First-principles data

Calculations on Li2AgTaSe2S2 (Fmm2) with hybrid DFT (HSE06) yield a lattice constant a of 8.234 Å, a b of 8.314 Å, a c-axis length of 11.22 Å, a mass density of 4.537 g/cm3 and an average nearest-neighbour interatomic distance of 2.395 Å.
Calculations on Ba3CaLa2N4 (Pm) with DFT (r2SCAN) yield a lattice constant a of 6.605 Å, a b of 3.804 Å, a c-axis length of 10.70 Å, a mass density of 4.959 g/cm3, an average nearest-neighbour interatomic distance of 2.597 Å and a conventional unit-cell parameter β of 101.7 degrees.
Calculations on BeTe2Zn (Pna21) with DFT (PBEsol) yield a lattice constant a of 7.096 Å, a b of 8.230 Å, a c-axis length of 6.772 Å, a mass density of 5.535 g/cm3 and an average nearest-neighbour interatomic distance of 2.475 Å.
With HSE06+D3, we obtain for C8H12N4 (P-1) (-2.4% strain applied along the [001] axis) a lattice constant a of 5.341 Å, a b of 6.117 Å, a c-axis length of 7.313 Å, a mass density of 1.216 g/cm3, an average nearest-neighbour interatomic distance of 1.143 Å and a minimum first-shell distance around C of 1.088 Å. Experimentally, C8H12N4 (P-1) has a = 5.422, b = 6.157, c = 7.628 Å (183 K, X-ray diffraction, on the paper's own axes).
Calculations on Pd5Zr3 (P4/mmm) with DFT (r2SCAN) yield a lattice constant a of 3.464 Å, a c-axis length of 11.73 Å, a mass density of 9.509 g/cm3, an average nearest-neighbour interatomic distance of 2.799 Å, a minimum first-shell distance around Pd of 2.759 Å and a longest Pd–neighbour distance in the first coordination sphere of 2.954 Å.
Calculations on CaCu2S4Ti (I222) (3 GPa) with DFT (r2SCAN) yield a lattice constant a of 6.081 Å, a b of 6.566 Å, a c-axis length of 7.460 Å, a mass density of 3.827 g/cm3 and an average nearest-neighbour interatomic distance of 2.326 Å.
With DFT (r2SCAN), we obtain for Nb4Ta5 (I4/mmm) (-1.5% strain applied along the [001] axis) a lattice constant a of 9.968 Å, a c-axis length of 3.255 Å, a mass density of 13.11 g/cm3, an average nearest-neighbour interatomic distance of 2.845 Å, a minimum first-shell distance around Nb of 2.828 Å and a longest Nb–neighbour distance in the first coordination sphere of 2.873 Å.
Calculations on V3GaC (Cmcm) (at 1.5 GPa) with DFT (r2SCAN) yield a lattice constant a of 2.969 Å, a b of 10.13 Å, a c-axis length of 7.927 Å, a mass density of 6.532 g/cm3, an average nearest-neighbour interatomic distance of 2.119 Å and a minimum first-shell distance around C of 2.005 Å.